First-principles data

In2Ga2SSe3 [P3m1] | PBE+D3(BJ) | cell volume per atom: 26.1 Å^3/atom
CsNiCl3-type cesium cadmium bromide | DFT-PBEsol | length of lattice vector a: 7.621 Å | lattice constant c: 6.697 Å | ρ: 4.782 g cm⁻³ | avg. NN distance rNN: 2.973 Å | average distance from Cd to its 6 nearest neighbors: 2.764 Å [measured: a = 7.681, c = 6.726 Å, density 4.77 g/cm³ (hexagonal)]
Sc₄In₂O₉ [Cm] | DFT-PBEsol | cell volume per atom: 11.4 Å^3/atom
HfPtSe3Te, P substituting for Te (next to 1 Hf and 2 Pt) in a sheet, 16.7% P | DFT-PBEsol | N(E) within ~0.4 eV of EF: 0.171 states/eV per atom
Mg₂ZnO₃(001) slab [C2/m], 5.7 Å film | vdW-DF-C09 | calculated electronic band gap: 2.17 eV
WMoSi₄ [Cmme] | DFT-PBEsol | cell volume per atom: 13.3 Å^3/atom
Al₂BAs₃(112̄0) slab [P3m1], 9.5 Å film | DFT-PBE | calculated minimum direct band gap: 0.764 eV
MgCdZn₂S₄ [R3m], substitutional Al on the Zn site (Al_Zn) (site 2 of 2), 1 in 8 | SevenNet-0 (machine-learned potential) | ΔE_sub: -0.71 eV
cassiterite (tin dioxide), (100)-oriented surface, 9.5 Å film | PBE+D3 | ionization potential (IP): 8.16 eV [measured: SnO2 (P42/mnm): ionisation energy 8.6 eV]
RbSrCO3F [P-6m2], (11-20) surface, 5.3 Å film | r2SCAN+D3(BJ) | surface energy: 0.58 J/m²
W₂MoTe₂S₂Se₂, atomically thin sheet | PET-MAD-S 1.6+D3(BJ) (machine-learned potential) | mixing enthalpy ΔH_mix with respect to W₂MoS₄Se₂ and W₂MoTe₄Se₂ in the same 2D structure: 1.626 meV per atom
2H-germanium carbide(101̄0) slab, 8.4 Å film, hydrogen-capped | DFT-r2SCAN | conduction band minimum below the vacuum level: 1.47 eV